DFT results

Compound & Space group & Theory & Remark & Formation energy per atom [eV atom⁻¹] & measured \\
\hline
InAl$_{2}$P$_{3}$ & P3m1 & PET-MAD-S 1.6 (machine-learned potential) & - & -0.59 & - \\
CaZnO$_{2}$ & P$\bar{4}$m2 & PBE & - & -2.08 & - \\
SnGeSi$_{4}$ & Imm2 & PET-MAD-S 1.6 (machine-learned potential) & - & 0.09 & - \\
Hg$_{4}$S$_{3}$Se & Pm & rVV10 & doubtful: it includes the strain energy of another functional's geometry & -0.14 & - \\
MnRhB2P2 & Pm & optB88-vdW & doubtful: it includes the strain energy of another functional's geometry & -0.05 & - \\
AlBN$_{2}$ & P3m1 & r2SCAN & - & -1.15 & - \\
Nb$_{4}$FeGeSi$_{2}$ & I4/mcm & PBE & - & -0.50 & - \\
IrMoNi$_{2}$Si$_{4}$ & Pm & PET-OMat-S (machine-learned potential) & - & -0.40 & - \\
Hf$_{2}$CrMoN$_{4}$ & P4mm & PBE & not the ground state & -1.02 & - \\
Au$_{3}$Na$_{5}$O$_{4}$ & I4/mmm & MACE-MPA-0 (machine-learned potential) & - & -0.97 & - \\
CdHg3S2Te2 & Cmm2 & r2SCAN & doubtful & -0.28 & - \\
B11 TiCu & - & PBEsol & - & -0.14 & formation enthalpy = -22.25 kJ/mol (calorimetry) \\